formula, symmetry, case, theory, remark, highest Γ-point phonon frequency [cm⁻¹], lab value
rock salt InAs, Fm3̄m, "-4.5% uniaxial strain along [110], other dimensions held", hybrid DFT (HSE06), without LO-TO splitting, 149, "unstrained InAs (zinc blende, F-43m): highest zone-centre phonon 218.7 cm⁻¹ (300 K, micro-Raman backscattering)"
CN, Pnnm, "+1% uniaxial strain along [010], other dimensions held", B3LYP, without LO-TO splitting, 1354, "unstrained CN (Pbca): highest zone-centre phonon 2340 cm⁻¹ (20 K, Raman spectroscopy)"
Sb₃ScSe₂S₂Te₂, Cm, -, r²SCAN+D3(BJ), without LO-TO splitting, 272, -
beta-Si3N4, P63/m, +2.25% shear strain between [0001] and [11-20], PET-OMAD-S (machine-learned potential), without LO-TO splitting, 1027, unstrained Si3N4 (P63/m): highest zone-centre phonon 1047 cm⁻¹ (Raman)
PbCO₂Cl, C2/m, +2% biaxial strain in the (010) plane, DFT (PBEsol), without LO-TO splitting, 1627, -
GaAl₂P₂As, I4̄m2, -, GFN1-xTB (tight binding), without LO-TO splitting, 400, -
ZrMoZn4, F-43m, +0.5% biaxial strain in the (111) plane, DFT (r2SCAN), without LO-TO splitting, 318, -
AgAlS₂, P3m1, -, DFT (r2SCAN), without LO-TO splitting, 445, -
Pb2CdSe2Te, P3m1, -, DFT-LDA, without LO-TO splitting, 150, -
ordered ZnS₀.₈Te₀.₂, I4̄m2, -, DFT (r2SCAN), without LO-TO splitting, 321, -
Ti3N4, C2/m, -, DFT (r2SCAN), without LO-TO splitting, 782, -
ordered HfSe₀.₅S₀.₅, Imma, -, DFT (r2SCAN), without LO-TO splitting, 307, -
Sc2Se, P63mc, -, MACE-MPA-0 (machine-learned potential), without LO-TO splitting, 221, -
CaScCu2Pb2, P-3m1, -, MACE-MPA-0 (machine-learned potential), without LO-TO splitting, 182, -
MgBeSn₂P₂As₂, P1, -, DFT (r2SCAN), without LO-TO splitting, 520, -
Sc₆Sn₂SiTe₃, C2/m, -, DFT (PBEsol), without LO-TO splitting, 305, -